Simulation summary

* AlBNSb (space group #187): PBE+D3(BJ) (remark: without LO-TO splitting) maximum zone-center phonon frequency (no LO-TO splitting) 938 cm⁻¹
* MgS2 (space group #166), C2/m before relaxation: r²SCAN E_f -1.03 eV per atom
* Ta3Mn3Sb2 (space group Pmm2): vdW-DF-cx magnetic moment per atom 0.68 μB per atom
* TiNbO4 (space group P-4m2), at 3 GPa: r²SCAN magnetic moment per atom 0.17 μB per atom
* Mo2ReS5Se, freestanding sheet, +2% uniaxial strain along the shortest lattice vector, other dimensions fixed: WC (remark: doubtful) E_vac − E_F 4.42 eV
* Co12NbTi3 (space group #65), -1.5% (010) biaxial strain: GGA-PBEsol first-shell Co bond distance (max.) 2.554 Å, relative change in the (010) interplanar spacing 1.027 %
* ordered Fe2Ga0.5Al0.5B2 (space group #65): WC near-Fermi-level density of states (DOS, window half-width ≈ 0.2 eV) 0.492 states/eV per atom, spin polarization near the Fermi level -10.51 %, largest local spin magnetic moment μ_spin 1.199 μB
* ClNPbSn (space group #160): PW91 near-Fermi-level density of states (DOS, window half-width ≈ 0.2 eV) 0.191 states/eV per atom
* N5TaTi2VZr (space group #44), -3% uniaxial deformation along [001]: DFT-LDA magnetic moment per atom 0.00 μB per atom
* NiCuAl (space group P3m1), +3.6% biaxial strain in the (10-10) plane, other dimensions held: GGA-PBEsol mean NN distance 2.507 Å, minimum first-shell coordination distance d_min of Cu 2.575 Å, first-shell Cu bond distance (max.) 2.743 Å
* Fe3Pt2 (space group #139): GGA-PBEsol near-Fermi-level density of states (DOS, window half-width ≈ 0.2 eV) 0.776 states/eV per atom, spin polarization near the Fermi level -52.04 %, largest local spin magnetic moment μ_spin 2.859 μB
* Cs2I6Pd (space group #139), (001) plane strained biaxially by +1%, remaining dimensions unchanged: GGA-PBEsol (remark: doubtful: the gap is so narrow that the bands may be inverted) m_e* 0.15 m0
* Li2PdH4 (space group I4/mmm): PET-OMAD-S (machine-learned potential) elastic modulus C44 8.33 GPa, polycrystalline Poisson's ratio ν (Hill average) 0.312
* O3Se3Te2 (space group #35), at 4 GPa: r²SCAN volumetric mass density 5.301 g/cc, mean NN distance 2.064 Å, average distance from the Te site to its first coordination shell 1.953 Å
* CeHf3Si4 (space group #6), -1% uniaxial deformation along [100]: SevenNet-l3i5 (machine-learned potential) volume per atom 18.4 A^3/atom
* O4SbSc (space group #82): r²SCAN E_f -2.19 eV per atom
* aluminum phosphate (AlPO4) (space group #82), uniaxially strained by +2.4% along [110], zero transverse strain: GGA-PBEsol lowest optical-branch frequency at the BZ center (negative for an imaginary mode) 102.6 cm⁻¹
* AgCoFe2 (space group #65), keeping the Fe2RhCo lattice: DFT-LDA magnetic moment per atom 1.66 μB per atom
* niobium carbide (NbC) (space group #225), keeping the HfC lattice: GGA-PBE near-Fermi-level density of states (DOS, window half-width ≈ 0.2 eV) 0.426 states/eV per atom, average Fermi velocity 7.239 10⁵ m/s, polycrystalline shear modulus in the Voigt-Reuss-Hill approximation 147.6 GPa, Hill Young's modulus E_H 349.3 GPa, elastic modulus C11 387.3 GPa, elastic modulus C12 81.94 GPa; vs measured: unstrained NbC (Fm-3m): shear modulus 167 GPa (average shear modulus), Young's modulus 580 GPa; unstrained NbC (rock salt, Fm-3m): C11 620 GPa (single crystal), C12 200 GPa (single crystal)
* CHf7N6 (space group #166), -2% (0001) biaxial strain: PET-OMat-S (machine-learned potential) volume per atom 11.5 A^3/atom
* H2HgO4Si (space group #6): GGA-PBEsol m_e* 0.31 m0
* boron nitride (BN) (space group #216), -2% (001) biaxial strain: PBE+D4 total energy per atom referenced to zero strain 14.05 meV/atom, ⟨σ_∥⟩ (tension positive) -19.36 GPa
* ScGaAl2O6 (space group R3), +1.5% biaxial strain in the (0001) plane: CHGNet 0.3.0 (machine-learned potential) total energy per atom referenced to zero strain 5.059 meV/atom, ⟨σ_∥⟩ (tension positive) 5.283 GPa
* HfMoN2 (space group #174): rSCAN (remark: doubtful: it includes the strain energy of another functional's geometry) E_f -1.26 eV per atom
* chromium diboride (CrB2) (space group #194), at 8 GPa: GGA-PBEsol near-Fermi-level density of states (DOS, window half-width ≈ 0.4 eV) 0.354 states/eV per atom
* ordered Mg0.4Zn0.6O (space group #44), -2% uniaxial deformation along [100]: PBE+D3(BJ) m_e* 0.25 m0
* YGaN2 (space group P3m1): DFT-LDA polycrystalline shear modulus in the Voigt-Reuss-Hill approximation 39.08 GPa, Hill Young's modulus E_H 107.1 GPa, elastic modulus C11 200.3 GPa, elastic modulus C12 97.76 GPa, elastic modulus C13 114.5 GPa
* Ag4In6Rb (space group #187), at 4 GPa: GGA-PBEsol near-Fermi-level density of states (DOS, window half-width ≈ 0.4 eV) 0.305 states/eV per atom
* Co7Fe8Ni (space group #123), -2% (001) biaxial strain: GGA-PBE near-Fermi-level density of states (DOS, window half-width ≈ 0.4 eV) 0.827 states/eV per atom, spin polarization near the Fermi level -60.30 %, largest local spin magnetic moment μ_spin 2.795 μB, ⟨σ_∥⟩ (tension positive) -3.159 GPa
* Fe3NiO8Ti2 (space group #15): PBE+U largest local spin magnetic moment μ_spin 3.720 μB
* Ni3O6S (space group #146): HSE (remark: not the ground state) magnetic moment per atom 0.60 μB per atom
* body-centered cubic molybdenum: GGA-PBEsol bulk modulus B 282 GPa; vs measured: bulk modulus 273 GPa (bcc, powder, 300 K, synchrotron XRD in diamond anvil cell)